formula, space group, case, theory, remark, result, observed
Li2Pb2S3, P-3m1, "Vac_S^0 defect, S-rich", r2SCAN+rVV10, -, ΔEf 2.27 eV, -
RbSr2BiO5, Pnma, -, HSE06, -, calculated smallest valence-to-conduction band separation at the same k-point 2.69 eV; calculated SOC-corrected band gap 2.71 eV, -
WRh, Pmma, (111) surface, r2SCAN, -, workfunction 4.77 eV, -
rock-salt SrO, Fm-3m, -, "r2SCAN's harmonic phonons, and in part a learned potential's expansion of a structure that it relaxed and DFT didn't", -, zero-point correction to Eg calculated with r2SCAN phonons -352 meV; zero-point plus thermal band-gap renormalisation at 300 K (r²SCAN phonons) -397 meV; band gap temperature coefficient near 300 K (r2SCAN phonons) -0.379 meV/K, -
T2-MgAl2C2, -, -, HSEsol, -, formation energy -0.15 eV/atom, -
NaNdO2, I41/amd, -, HSE06, 4f levels left out, calculated smallest valence-to-conduction band separation at the same k-point 4.97 eV, -
SrRh2B2, Fddd, temperature: 1600, PET-MAD corrected by r2SCAN, -, "maximum minus minimum axial CTE (300–1600 K, MD with a DFT-corrected MLIP) 8.4 ×10⁻⁶ K⁻¹", -
strontium zirconium oxide, Cmcm, -, r2SCAN, -, net spin moment 0.00 μB per atom, -
Ag4CdGe2S7, Cc, -, r2SCAN+rVV10, -, atomic volume 22.2 Å3/atom, volume 22.37 Å³/atom (diffraction)
Y2NiS, Cmcm, -, r2SCAN, -, atomic volume 20.9 Å3/atom, -
Th2MgGa2, P4/mbm, (201) surface, r2SCAN, -, workfunction 3.66 eV, -
TeS4O14, P21/c, -, r2SCAN+rVV10, -, modulus of rigidity 16 GPa; Young's modulus 38 GPa, -
Zr3Pd4, R-3, (14-50) facet, r2SCAN+rVV10, -, workfunction 4.09 eV, -
Cr5(PO4)4, P-1, -, r2SCAN+U+rVV10, -, formation energy -2.33 eV/atom, -
ZrCoNi, Imma, -, r2SCAN, -, B0 165 GPa, -
CoIr4, R-3m, -, r2SCAN, -, modulus of rigidity 204 GPa; Young's modulus 508 GPa, -
LaPtIn, P-62m, -, r2SCAN, -, atomic volume 24.0 Å3/atom, -
Zr6In2N, Fm-3m, (211) facet, r2SCAN, -, surface energy per unit area 1.72 J/m2, -
Ti3Al7, C2/m, -, r2SCAN, -, elongation ratio of the Wulff shape 1.06; ECS flatness 1.01; percentage of total facet area from the dominant form in the equilibrium morphology 41.1 %; weighted surface energy of the Wulff shape 1.58 J/m2; formation energy ΔEf for a 5 nm crystallite -0.240 eV/atom; sphericity of the Wulff shape 0.90, -
TbNiGe2, Cmcm, "(131) facet, no spin", r2SCAN, -, workfunction 4.12 eV, -
ThAsTe, P4/nmm, -, r2SCAN, -, formation energy -1.36 eV/atom, -
VCu2, P4/nmm, -, r2SCAN, -, net spin moment 0.00 μB per atom, -
TiW3, Fm-3m, "(110) surface, slab: large", r2SCAN, -, hydrogen adsorption energy calculated with the r²SCAN functional -1.05 eV; sulfur adsorption energy calculated with the r²SCAN functional -3.77 eV; E_ads(H) − E_ads(S) (r2SCAN) 2.72 eV, -
rock-salt hafnium monocarbide, Fm-3m, (100) facet, r2SCAN, -, hydrogen adsorption energy calculated with the r²SCAN functional -0.516 eV, -